{"compound": "Au-Cu compound Au3Cu5", "space_group": "Cmmm", "system": "at 12 GPa", "method": "HSE06", "remark": "without LO-TO splitting", "maximum zone-center phonon frequency (no LO-TO splitting) [cm⁻¹]": 234}
{"compound": "Ga2AlPSb2", "space_group": "Imm2", "method": "PET-OMat-S (machine-learned potential)", "remark": "without LO-TO splitting", "maximum zone-center phonon frequency (no LO-TO splitting) [cm⁻¹]": 365}
{"compound": "Be2SnSiAs4", "space_group": "I-4", "system": "+1.6% biaxial strain in the (110) plane, other dimensions held", "method": "HISS", "remark": "without LO-TO splitting", "maximum zone-center phonon frequency (no LO-TO splitting) [cm⁻¹]": 536}
{"compound": "Nb8AsP7", "space_group": "Cmm2", "system": "at 6 GPa", "method": "r2SCAN", "remark": "without LO-TO splitting", "maximum zone-center phonon frequency (no LO-TO splitting) [cm⁻¹]": 413}
{"compound": "B4P3Sb", "space_group": "P3m1", "system": "-0.5% uniaxial strain along [1-100]", "method": "BEEF-vdW", "remark": "doubtful: the smearing may have much effect on the result; without LO-TO splitting", "maximum zone-center phonon frequency (no LO-TO splitting) [cm⁻¹]": 787}
{"compound": "Ca2SrCl6", "space_group": "P-62m", "method": "PBEsol", "remark": "without LO-TO splitting", "maximum zone-center phonon frequency (no LO-TO splitting) [cm⁻¹]": 246}
{"compound": "BaBeSbH", "space_group": "P3m1", "method": "AM05", "remark": "without LO-TO splitting", "maximum zone-center phonon frequency (no LO-TO splitting) [cm⁻¹]": 1462}
{"compound": "AgCd2BO4", "space_group": "I-42m", "system": "on the lattice of AgZn2BO4", "method": "PET-OMat-S (machine-learned potential)", "remark": "without LO-TO splitting", "maximum zone-center phonon frequency (no LO-TO splitting) [cm⁻¹]": 1011}
{"compound": "YZnGa", "space_group": "P63mc", "system": "at 12 GPa", "method": "HSE06", "remark": "without LO-TO splitting", "maximum zone-center phonon frequency (no LO-TO splitting) [cm⁻¹]": 253}
{"compound": "Mg-Y-Zn-Al compound MgYZn2Al", "space_group": "I-4m2", "method": "HSE06", "remark": "without LO-TO splitting", "maximum zone-center phonon frequency (no LO-TO splitting) [cm⁻¹]": 291}
{"compound": "ZrSe3", "space_group": "P21/m", "system": "+1.5% biaxial strain in the (001) plane", "method": "r2SCAN+D3(BJ)", "remark": "without LO-TO splitting", "maximum zone-center phonon frequency (no LO-TO splitting) [cm⁻¹]": 306, "lab value": "unstrained ZrSe3 (P21/m): highest zone-centre phonon = 302 cm⁻¹ (298 K, Ag mode, Raman)"}
{"compound": "wurtzite gallium nitride", "system": "+2% biaxial strain in the (10-10) plane", "method": "PBEsol", "remark": "without LO-TO splitting", "maximum zone-center phonon frequency (no LO-TO splitting) [cm⁻¹]": 649, "lab value": "unstrained GaN (P63mc): highest zone-centre phonon = 692 cm⁻¹ (300 K, inelastic x-ray scattering)"}
{"compound": "β-tin", "space_group": "I4_1/amd", "system": "-3.6% uniaxial strain along [100], other dimensions held", "method": "HSE06", "remark": "without LO-TO splitting", "maximum zone-center phonon frequency (no LO-TO splitting) [cm⁻¹]": 142, "lab value": "unstrained Sn (β-Sn, I41/amd): highest zone-centre phonon = 132.5 cm⁻¹ (Γ5 mode, neutron scattering)"}
{"compound": "Ba2Au2CoO2Se2", "space_group": "I4/mmm", "system": "on the lattice of Ba2Ag2CoO2Se2", "method": "PET-OMat-S (machine-learned potential)", "remark": "without LO-TO splitting", "maximum zone-center phonon frequency (no LO-TO splitting) [cm⁻¹]": 350}
{"compound": "Ta-Zn-Al compound TaZn6Al", "space_group": "P4/mmm", "method": "MACE-MPA-0 (machine-learned potential)", "remark": "without LO-TO splitting", "maximum zone-center phonon frequency (no LO-TO splitting) [cm⁻¹]": 240}
{"compound": "silver gold aluminum oxide (AgAuAl2O4)", "space_group": "P-6m2", "method": "PBEsol+D3", "remark": "without LO-TO splitting", "maximum zone-center phonon frequency (no LO-TO splitting) [cm⁻¹]": 796}